DFT results

SnFeAg₂Se₄ (Pmn2₁, orthorhombic), (110) surface by r2SCAN meta-GGA => specific surface energy 0.26 J/m²
defect chalcopyrite zinc aluminum telluride by r2SCAN+rVV10 => volume 30.4 A^3/atom
Sn₈S₇C₈N₈SeF₈ (Cm, monoclinic) by HSE06+D3 => total magnetic moment per atom 0.00 μB per atom
tetragonal cadmium diphosphide by HSE06 hybrid DFT => calculated bandgap energy 2.13 eV [lab value: band gap 2.02 eV (single crystal, 293 K)]
CoErC₂ (Amm2, orthorhombic) by r2SCAN meta-GGA => mass per unit volume 8.99 g/cm³, decomposition energy (negative if stable) -64 meV per atom, DOS(E_F) 0.35 per eV per atom
BaCdAsF (P4/nmm) by derived from HSE06, and from the study of doping limits (r2SCAN, against HSE06's band edges) => separation of the n-type and p-type Fermi-level pinning energies 1.81 eV
Dy₁₂Ge₅S₂₈ (P1, triclinic), (1-10) surface by r2SCAN+rVV10 => specific surface energy 0.75 J/m²
CrB-type PtNd by r2SCAN meta-GGA => mass per unit volume 11.69 g/cm³, decomposition energy (negative if stable) 6 meV per atom, DOS(E_F) 0.64 per eV per atom